rhombohedral B2GeMnO6 [R-3, no. 148]
functional: r2SCAN+U
largest atomic magnetic moment: 4.33 μB
magnetisation μ0M: 0.00 T
lowest energy among non-FM spin configurations, referenced to FM: -1 meV per magnetic atom

monoclinic Cs6InO3 (cesium indium oxide) [C2/m, no. 12]
functional: r2SCAN+rVV10
net magnetization: 0.00 Bohr magnetons per atom

cubic ZnNi3O4 (zinc nickel oxide) [Pm-3m, no. 221], temperature: 300
functional: Boltzmann equation in PET-OMat, on a structure that the potential relaxed and DFT didn't
wave-like tunneling fraction of κL at 300 K from the Boltzmann transport equation with a machine learning potential: 2.05 %
relative contribution of four-phonon processes to the scattering of heat-carrying modes at 300 K, from the Boltzmann transport equation with a machine-learned potential: 10.0 %
mean free path above which phonons carry half of the heat at 300 K (Boltzmann transport, machine-learned potential): 289.4 nm
κL along a at 300 K (MLIP, BTE): 23.10 W/(m K)
κph,b (300 K, MLIP + BTE): 23.10 W/(m K)
c-axis κ_lat at 300 K from Boltzmann transport with a machine-learned force field: 23.10 W/(m K)

monoclinic Cs7Cu7O16 [C2/m, no. 12]
functional: r2SCAN+U
Debye average elastic wave velocity (vm): 1.38 km s⁻¹
fastest elastic wave speed in any crystal direction: 3.88 km s⁻¹
minimum acoustic velocity v_min over all propagation directions: 0.94 km s⁻¹
polycrystalline acoustic impedance: 9.9 MRayl
Cahill–Watson–Pohl κL,min at T = 300 K: 0.35 W/(m K)

BaSr2Ti2GeO9 [P4/mmm]
functional: DFT-HSE06
calculated direct gap Eg^dir: 3.62 eV
calculated electronic band gap Eg with SOC included: 3.25 eV

monoclinic NiP2
functional: DFT-r2SCAN
mean atomic volume: 14.7 Å³ per atom
measured: volume = 14.59 Å³/atom (diffraction)

rhombohedral Ca2Th3P4 (calcium thorium phosphide) [R-3m, no. 166]
functional: DFT-r2SCAN
ρ_calc: 5.96 g/cm^3
E_hull (compound itself excluded from the hull): 26 meV/atom
atomization energy per atom: 5.46 eV per atom
total DOS at the Fermi energy: 0.56 per eV per atom

tetragonal AsBe2Li2P [P4/nmm, no. 129]
functional: DFT-HSE06
calculated direct gap Eg^dir: 1.57 eV

rhombohedral SnF3 (tin fluoride) [R-3, no. 148]
functional: DFT-r2SCAN
ion-clamped dielectric constant (r²SCAN): 2.73

CoNiSi4 [R-3m]
functional: r2SCAN, for the best-conducting or the mean polarisation
remark: above a zero of ε1 at 1.57 eV that is too damped to count
Epl of the lowest plasmon mode (best-conducting or average polarization): 20.58 eV

hexagonal SrNiH3 (strontium nickel hydride) [P63/mmc, no. 194]
functional: DFT-r2SCAN
modulus of rigidity (G): 46 GPa
Young's modulus E: 115 GPa

LiMg2Be8AlN8 [P312]
functional: DFT-HSE06
ρ_calc: 3.08 g/cm^3
E_hull (compound itself excluded from the hull): 15 meV/atom

rhombohedral Sb2SeZn [R3m, no. 160]
functional: HSEsol
calculated band-gap energy: 0.38 eV

monoclinic Ge2P2Pt [P21/c, no. 14]
functional: DFT-r2SCAN
ΔEf: -0.30 eV per atom

thiospinel CuS4Ti2 [Fd-3m, no. 227]
functional: DFT-r2SCAN
bulk elastic modulus: 100 GPa

Ti3Ge2O10 [Cmm2]
functional: DFT-HSE06
remark: without LO-TO splitting
maximum zone-center phonon frequency (no LO-TO splitting): 839 cm⁻¹

trigonal CrRhF6 (chromium rhodium fluoride) [P312, no. 149]
functional: r2SCAN+U
mean atomic volume: 11.2 Å³ per atom

tetragonal intermetallic Cu3Zn3In [I4mm, no. 107]
functional: DFT-r2SCAN
rms electron velocity at the Fermi level: 13.60 10⁵ m/s

rhombohedral Mg4NiO5 (magnesium nickel oxide) [R-3m, no. 166], temperature: 300
functional: r2SCAN+U
remark: without scattering by spins
largest eigenvalue of κ_lat (r2SCAN+U, phonon BTE, T = 300 K): 24.90 W/(m K)
average lattice thermal conductivity of the isotopically pure crystal at 300 K (BTE, r2SCAN+U): 22.66 W/(m K)
κph,a (300 K, r2SCAN+U BTE): 24.90 W/(m K)
lattice contribution to the thermal conductivity along b at 300 K (Peierls–Boltzmann equation, r2SCAN with a Hubbard U correction): 24.90 W/(m K)
c-axis lattice thermal conductivity at 300 K from the Boltzmann transport equation with r2SCAN+U: 12.46 W/(m K)

Sc3O4 [Fd-3m]
functional: DFT-r2SCAN
ΔEf: -3.57 eV per atom

orthorhombic TiO2 (titanium oxide) [Pbcn, no. 60], (011) face
functional: DFT-r2SCAN
remark: perhaps lowered by a distortion
E_surf: 1.30 J/m2
measured: TiO2 (rutile, P42/mnm): mean surface energy = 2.2 J/m² (surface enthalpy)

orthorhombic intermetallic K2AgAu2 [Immm, no. 71]
functional: DFT-PBEsol
mean atomic volume: 26.8 Å³ per atom

orthorhombic NaAuS (sodium gold sulfide) [Ccc2, no. 37], temperature: 300
functional: DFT-HSE06
lattice thermal conductivity (LTC) along the highest-LTC direction, HSE06-BTE, 300 K: 1.10 W/(m K)
Tr(κL)/3 of the isotope-pure crystal at 300 K from the phonon Boltzmann equation with HSE06: 0.93 W/(m K)
fraction of the scattering of heat-carrying phonons arising from four-phonon (4ph) processes in an HSE06 Boltzmann transport calculation at 300 K: 13.0 %
phonon mean free path at which the normalized cumulative κL reaches 0.5 (BTE with HSE06, T = 300 K): 26.4 nm
κL along a at 300 K (HSE06, BTE): 0.85 W/(m K)
lattice contribution to the thermal conductivity along b at 300 K (Boltzmann transport, HSE06 hybrid functional): 1.10 W/(m K)

PbP2S6 [Fdd2]
functional: r2SCAN+rVV10
ΔEf: -0.33 eV per atom